DFT results

V5Rh6Ni in Immm, -1% uniaxial strain along [100] / HSE06 / mean atomic volume: 13 Å3/atom
Pb3Si13 in R3m / CHGNet 0.3.0 (machine-learned potential) (remark: doubtful: it relaxed to a cell whose proportions differ from the given one's by over 8%) / mean atomic volume: 24 Å3/atom
Pd7Ge2Si2 in No. 156 / PBEsol / mean atomic volume: 15 Å3/atom
CuYP2Se6 in No. 163 / rev-vdW-DF2 / mean atomic volume: 24 Å3/atom
C18H12Br4 in P-1 / BEEF-vdW / mean atomic volume: 14 Å3/atom
Bi2Zr3Sb in No. 63, -1.5% [010] uniaxial strain / HSE06 / mean atomic volume: 24 Å3/atom
C6H6S6 in P21/c, at 6 GPa / rVV10 / mean atomic volume: 11 Å3/atom [measured: C6H6S6 (P21/c) at ambient pressure: volume 13.81 Å³/atom (293 K, diffraction)]
SnIn2Ag4Sb in No. 6 / r2SCAN / mean atomic volume: 22 Å3/atom
Hf2CS MAX phase, ε_biax = -3% in the (0001) plane / BEEF-vdW / mean atomic volume: 14 Å3/atom
RuMn4Nb5 in No. 123, ε_biax = +3% in the (001) plane / r2SCAN / mean atomic volume: 15 Å3/atom
AlRhU in No. 189, +0.75% [0001] uniaxial strain / PBEsol / mean atomic volume: 18 Å3/atom [measured: unstrained AlRhU (P-62m): volume 18.79 Å³/atom (diffraction)]
AlPd in No. 198 / PBEsol / mean atomic volume: 14 Å3/atom